Simulation summary

KBiHgSe$_3$ (P2$_1$/m) | r2SCAN+rVV10 | field gradient Vzz (Hg): 16.0 ×10²¹ V/m² | field gradient's asymmetry (Hg): 0.46 | quadrupole coupling size (Hg): 150 MHz | highest NQR line (Hg): 77.4 MHz
F$\bar{4}$3m GaN(111)A on P6$_3$/mmc WS$_2$(0001) | r2SCAN+rVV10 | work of separation: 0.66 J/m² | shortest distance across: 2.65 Å | interface dipole: -0.32 eV
AgBi(SO$_4$)$_2$ (R$\bar{3}$), holes in the valence band | HSE06 + SOC | Seebeck coefficient at 300 K (doping 1e+18 per cm³): 736 μV/K | Seebeck coefficient at 300 K (doping 1e+19 per cm³): 538 μV/K | Seebeck coefficient at 300 K (doping 1e+20 per cm³): 341 μV/K | Seebeck coefficient at 300 K (doping 1e+21 per cm³): 158 μV/K
LaIrGa (P6$_3$/mmc), 193Ir nuclear gamma resonance (NGR) spectrum | r²SCAN | quadrupole splitting (Ir): 4.89 mm/s | field gradient Vzz (Ir): 31.7 ×10²¹ V/m² | field gradient's asymmetry (Ir): 0.00
CuNbO$_3$F (P$\bar{1}$), copper 2p core state, reference: copper, in space group 225 | r²SCAN (remark: Divalent Cu's line probably comes out about 2 eV too low, so even the shift's sign may be wrong) | binding energy from the valence band top: 930.76 eV | binding energy shift: -1.94 eV | screening part of the shift: -1.06 eV
La$_4$RuSb (P2$_1$/m) | r²SCAN | field gradient Vzz (Ru): 9.85 ×10²¹ V/m² | field gradient's asymmetry (Ru): 0.07 | quadrupole coupling size (Ru): 110 MHz | highest NQR line (Ru): 32.8 MHz | field gradient Vzz (Sb): -4.97 ×10²¹ V/m² | field gradient's asymmetry (Sb): 0.29
Hf$_3$MnAl$_3$Ge$_2$ (P$\bar{6}$2m) | r²SCAN (remark: The state that began with all its spins parallel has lost its moments, and lies 2.8 meV per spin above this order in r2SCAN, which is far less than parallel spins do in the model. So its spins don't follow the model, and none of these values can be relied on) | mean spins with what they induce (Mn): 0.52 μB
TiFeRhPt (I$\bar{4}$m2) | r2SCAN + SOC | orbital moments (spins along a, Rh): 0.020 μB | orbital moments (spins along a, Pt): 0.036 μB
Mg2ZrIr2 (Cmmm), 193Ir Mössbauer spectrum | r²SCAN | quadrupole splitting (Ir): 0.51 mm/s | field gradient Vzz (Ir): 3.17 ×10²¹ V/m² | field gradient's asymmetry (Ir): 0.47
Mn2FePt (I-4m2) | r2SCAN + SOC | orbital moments (spins along a, Fe): 0.051 μB
orthorhombic BaCaHgP2 (Cmc21, #36) | r2SCAN+rVV10 | field gradient Vzz (Hg): 16.9 ×10²¹ V/m² | field gradient's asymmetry (Hg): 0.67 | quadrupole coupling size (Hg): 158 MHz | highest NQR line (Hg): 84.6 MHz
TlHgZrF7 (Cmcm) | r²SCAN | field gradient Vzz (Hg): 15.1 ×10²¹ V/m² | field gradient's asymmetry (Hg): 0.51 | quadrupole coupling size (Hg): 142 MHz | highest NQR line (Hg): 73.8 MHz
C4H14F5N2Sc (Ibam), holes | HSE06 + SOC (remark: The holes are so heavy that they may hop rather than move in bands, which the calculation assumes) | highest power factor over relaxation time (300 K): 9.3 ×10¹⁰ W/(m K² s) | highest power factor over relaxation time (600 K): 12 ×10¹⁰ W/(m K² s) | highest power factor over relaxation time (900 K): 12 ×10¹⁰ W/(m K² s)
melt-quenched amorphous Mo$_{0.7}$Ni$_{0.3}$ | r²SCAN (remark: a learned potential made the glass) | Young's modulus: 146.767 GPa
Pd5PtIn2 (Pbam) | r²SCAN | field gradient Vzz (Pt): -8.55 ×10²¹ V/m² | field gradient's asymmetry (Pt): 0.15
ordered In$_{0.125}$Ga$_{0.875}$As (F$\bar{4}$3m), interstitial Ga (Ga$_\text{i}$) | r2SCAN with HSE06 band edges | transition level above valence band (+1/0): 1.05 eV | transition level below conduction band (+1/0): 0.00 eV
marcasite-type OsSb$_2$ | rev-vdW-DF2 | formation energy: 0.03 eV per atom [lab value: formation enthalpy -22.2 kJ/mol (powder, high-temperature direct synthesis calorimetry)]
Ca$_5$Ga$_6$O$_{14}$ (Cmc2$_1$), Mn-on-Ga substitution (Mn$_\text{Ga}$), site 8b at 0.14 0.15 0.74, in the growth that favours it most | r2SCAN with HSE06 band edges | formation energy with Fermi level at valence band top (charge 0): 1.05 eV
RbHg$_2$TiBr$_8$ (P$\bar{1}$) | r2SCAN+U+rVV10 | quadrupole coupling size (Hg): 295 MHz | highest NQR line (Hg): 156 MHz
NiIrVS4 (Imma) | r²SCAN | field gradient Vzz (Ir): -7.00 ×10²¹ V/m² | field gradient's asymmetry (Ir): 0.00
MoFeP$_2$ (P6$_3$/mmc) | r²SCAN | Curie Weiss temperature: 472 K
Ba$_4$As$_2$Cl (R$\bar{3}$m) | r2SCAN+rVV10 | net magnetic moment: 0.00 μB per atom
CoAuSe$_4$ (P2/m), 197Au nuclear gamma resonance (NGR) spectrum | r²SCAN | quadrupole splitting (Au): 2.60 mm/s | field gradient Vzz (Au): 24.1 ×10²¹ V/m² | field gradient's asymmetry (Au): 0.29
OsOF$_4$ (P2$_1$/c), 189Os nuclear gamma resonance (NGR) spectrum | r2SCAN+rVV10 | quadrupole coupling (Os): 9.45 mm/s | field gradient Vzz (Os): 13.3 ×10²¹ V/m² | field gradient's asymmetry (Os): 0.91